formula & symmetry & system & method & remark & result & observed \\
\hline
CsZn2BO3Cl2 & No. 155 & V_Cs (q = 0), 36-atom supercell, referenced to the pure elements & r²SCAN & - & defect formation enthalpy ΔH_f 5.73 eV & - \\
Ti2V2GeSi & P4mm & Nb substituting for V, 1 in 8 & LDA & - & average DOS within approximately ±0.4 eV of the Fermi level 0.606 states/eV per atom & - \\
BaZnIn & No. 12 & - & PBEsol & - & average DOS within approximately ±0.4 eV of the Fermi level 0.673 states/eV per atom & - \\
BaZrO3 (barium zirconate) & No. 140 & vanadium-on-Zr substitution, sublattice concentration 1/8 & PBEsol & - & calculated largest E_g near the Fermi energy 1.750 eV; calculated electronic gap between occupied and empty levels 0.197 eV & undoped BaZrO3 (Pm-3m): band gap = 4.97 eV (powder, 295 K, diffuse reflectance) \\
Y3Ag2Al7 & No. 12 & Ga_Al (6-fold site), sublattice concentration 1/21 & r²SCAN+SOC & - & average DOS within approximately ±0.4 eV of the Fermi level 0.336 states/eV per atom & - \\
AgGaTe2 & I-42d & Lu substituting for Ag, 1 in 8 & PBEsol & doubtful & substitutional energy -0.32 eV & - \\
Ge11C & No. 5 & - & LDA & doubtful: it includes the strain energy of another functional's geometry & formation energy from the elements 0.32 eV atom⁻¹ & - \\
BaScAgS2Se(1 1 0) slab & No. 63 & 7.7 Å thick & PBEsol & - & calculated E_gap 1.79 eV & - \\
Ca2Pd6Si & No. 166 & Sn_Si, sublattice concentration 1/4 & r²SCAN & - & a-axis lattice constant 5.783 Å; lattice parameter c 16.71 Å; ⟨d⟩ from the doped site to its 6 NNs 2.549 Å; volume change per atom 2.598 % & - \\
La2PTe & No. 160 & V_P (q = 0), 28-atom supercell, referenced to the pure elements & r²SCAN & - & defect formation enthalpy ΔH_f 4.46 eV & - \\
Rb2SrCdAs2 & No. 115 & Sr_Rb (q = 0), 24-atom supercell, referenced to the pure elements & PBEsol & - & defect formation enthalpy ΔH_f -0.15 eV & - \\
SrSnS2 & No. 11 & - & optB86b-vdW & - & m_e* 0.26 m_e & - \\
Ru2Al11Pb & No. 44 & two solute atoms near each other & r²SCAN+SOC & doubtful: it includes the strain energy of another functional's geometry & pair association energy (negative favors association) 0.214 eV & - \\
Ti2TaW2N5 & No. 156 & Ta_W (q = 0) (site 2 of 2), 40-atom supercell, referenced to the pure elements & AM05 & doubtful: it includes the strain energy of another functional's geometry & defect formation enthalpy ΔH_f -2.14 eV & - \\
ordered CdS0.25Se0.75 & No. 38 & V_Cd (q = 0) (next to 2 S and 2 Se), 32-atom supercell, referenced to the pure elements & r²SCAN+rVV10+SOC & doubtful: it includes the strain energy of another functional's geometry & defect formation enthalpy ΔH_f 4.09 eV & - \\
Sr5CaSeTe5 & No. 8 & - & HSE06 & - & crystal density 4.646 g/cm3; nearest-neighbor distance averaged over all atoms 3.211 Å; a-axis lattice constant 8.065 Å; length of lattice vector b 13.95 Å; lattice parameter c 8.061 Å; conventional-cell β 109.6 deg & - \\
2H-tin disulfide & - & Mn_Sn, sublattice concentration 1/9 & rVV10 & - & net magnetic moment of the simulation cell (spin only) 3 μB; maximum local spin moment 2.881 μB & - \\
BaMg2O3(1 0 0) slab & No. 71 & 5.3 Å thick & PBEsol & - & IP 4.04 eV & - \\
ordered PbSe0.5Te0.5(1 1 0) slab & No. 129 & 9.4 Å thick & PBEsol & - & electron affinity (EA) 3.83 eV & - \\
HfRhPtAl & No. 119 & Si_Al, sublattice concentration 1/8 & PBEsol & - & substitutional energy 0.76 eV & - \\
Mg3Sc3CuGe2 & No. 157 & Ga_Ge, sublattice concentration 1/6 & HSE06 & doubtful: it includes the strain energy of another functional's geometry & substitutional energy 0.50 eV & - \\
NaRaIrH6 & F-43m & (110) surface, 11.2 Å film & PET-MAD-S 1.6 (machine-learned potential) & - & surface formation energy 0.36 J/m2 & - \\
Sn2Ge3 & C2/m & Sb substituting for Ge (site 2 of 3), 1 in 18 & AM05 & - & average DOS within approximately ±0.4 eV of the Fermi level 0.193 states/eV per atom & - \\
CsAuC2 & No. 123 & - & optB88-vdW & doubtful: it includes the strain energy of another functional's geometry & formation energy from the elements 0.06 eV atom⁻¹ & - \\
MgPdGa & Pnma & (100) surface, 5.8 Å film & r²SCAN+rVV10+SOC & doubtful: it includes the strain energy of another functional's geometry & surface formation energy 1.27 J/m2 & - \\
KNa2NiO2 & No. 139 & V_Ni (q = 0), 30-atom supercell, referenced to the pure elements & r²SCAN & doubtful: the cells may be in different spin or electronic states, so their differences needn't come from the stated change & defect formation enthalpy ΔH_f 0.34 eV & - \\
CaY6Se8 & Fm-3m & S substituting for Se (5-fold site), 6.25% S & r²SCAN & - & a-axis lattice constant 11.48 Å; ⟨d⟩ from the doped site to its 5 NNs 2.795 Å; volume change per atom -0.686 % & - \\
Rh3AuZn4 & No. 47 & Li_Zn (next to 4 Au and 4 Rh), sublattice concentration 1/16 & PBEsol & - & substitutional energy 0.03 eV & - \\
Ti2CrAg(1 1 0) slab & No. 123 & 4.3 Å thick & MS0 & doubtful: it includes the strain energy of another functional's geometry & surface formation energy 2.04 J/m2 & - \\
Mo2BC (molybdenum borocarbide) & No. 63 & (1 0 0) facet, 7.7 Å thick & BEEF-vdW & - & average DOS within approximately ±0.2 eV of the Fermi level 0.572 states/eV per atom & - \\
KNaCu2Te2(11-20) slab & No. 164 & 4.4 Å thick & r²SCAN & - & IP 4.24 eV & - \\
Y3PdAg2 & P-3m1 & Li substituting for Pd, 1 in 6 & PBEsol & - & substitutional energy 1.70 eV & - \\